DFT results

DFT-r2SCAN predicts that Ca₂CuAuO₄ in P4/mmm has a D_calc of 6.061 g/cm^3, an average nearest-neighbor distance ⟨dNN⟩ of 2.049 Å, a cell parameter a of 3.589 Å, a lattice parameter c of 8.608 Å and an average nearest-neighbor distance at the 8-coordinate Ca site of 2.551 Å. DFT-r2SCAN gives Zr₃Mg₂ in R-3m a D_calc of 4.792 g/cm^3, an average nearest-neighbor distance ⟨dNN⟩ of 2.951 Å, a cell parameter a of 5.010 Å, a lattice parameter c of 15.42 Å and an average nearest-neighbor distance at the 8-coordinate Zr site of 3.117 Å. DFT-r2SCAN predicts that TaVGe₂Si₂ in Amm2 has a D_calc of 8.266 g/cm^3, an average nearest-neighbor distance ⟨dNN⟩ of 2.661 Å, a cell parameter a of 4.621 Å, a b of 4.628 Å, a lattice parameter c of 8.141 Å and an average nearest-neighbor distance at the 10-coordinate V site of 2.682 Å. DFT-r2SCAN gives L12 PtNi3 in Pm-3m (+1% biaxial strain in the (110) plane) a D_calc of 12.81 g/cm^3, an average nearest-neighbor distance ⟨dNN⟩ of 2.541 Å, a shortest Pt–neighbor distance in the first coordination shell of 2.541 Å, a first-shell Pt bond distance (max.) of 2.587 Å and a lattice strain Δd/d0 of the (110) planes of -0.798 %. DFT-r2SCAN predicts that HfTaNbC3 in P-3m1 has a D_calc of 11.68 g/cm^3, an average nearest-neighbor distance ⟨dNN⟩ of 2.250 Å, a cell parameter a of 3.195 Å, a lattice parameter c of 15.71 Å and an average nearest-neighbor distance at the 6-coordinate Hf site of 2.294 Å. DFT-r2SCAN predicts that V2AsC in P63/mmc has a D_calc of 6.656 g/cm^3, an average nearest-neighbor distance ⟨dNN⟩ of 2.185 Å, a cell parameter a of 3.111 Å, a lattice parameter c of 11.24 Å and an average nearest-neighbor distance at the 12-coordinate As site of 2.820 Å. As measured, V2AsC (P63/mmc) has a density of 6.63 g/cm³ (theoretical density from lattice parameters) and a = 3.113 Å (powder, X-ray diffraction). DFT-r2SCAN gives Sc₅Co₄Fe in P4/mmm a D_calc of 5.401 g/cm^3, an average nearest-neighbor distance ⟨dNN⟩ of 2.720 Å, a cell parameter a of 3.140 Å, a lattice parameter c of 16.10 Å and an average nearest-neighbor distance at the 8-coordinate Fe site of 2.857 Å. DFT-r2SCAN gives Cs₂NaCdF₆ in Fm-3m ((001) plane strained biaxially by +3.6%) a D_calc of 4.607 g/cm^3, an average nearest-neighbor distance ⟨dNN⟩ of 2.366 Å, a shortest Cs–neighbor distance in the first coordination shell of 3.176 Å, a first-shell Cs bond distance (max.) of 3.267 Å and a lattice strain Δd/d0 of the (001) planes of -2.396 %. r2SCAN+D3(BJ) predicts that ordered GeBiTe₁.₅Se₁.₅ in Cm has a D_calc of 6.283 g/cm^3, an average nearest-neighbor distance ⟨dNN⟩ of 2.557 Å, a cell parameter a of 7.101 Å, a b of 12.28 Å, a lattice parameter c of 7.175 Å and an angle between the a and c axes of the conventional cell of 91.40 deg. DFT-r2SCAN gives ordered Hg₀.₂₅Cd₀.₇₅Te in Pmm2 a D_calc of 6.161 g/cm^3, an average nearest-neighbor distance ⟨dNN⟩ of 2.840 Å, a cell parameter a of 4.648 Å, a b of 9.284 Å, a lattice parameter c of 6.548 Å and an average nearest-neighbor distance at the 4-coordinate Hg site of 2.848 Å. DFT-r2SCAN predicts that Ba₂SrGa₃ in P-1 has a D_calc of 4.190 g/cm^3, an average nearest-neighbor distance ⟨dNN⟩ of 2.995 Å, a cell parameter a of 7.641 Å, a b of 7.659 Å, a lattice parameter c of 9.224 Å and a Ba–neighbour distance averaged over the 6 closest atoms of 3.503 Å. DFT-r2SCAN predicts that V₆Pd₂CuAu in Amm2 has a D_calc of 9.356 g/cm^3, an average nearest-neighbor distance ⟨dNN⟩ of 2.571 Å, a cell parameter a of 4.268 Å, a b of 4.272 Å, a lattice parameter c of 15.17 Å and a Cu–neighbour distance averaged over the 14 closest atoms of 2.841 Å.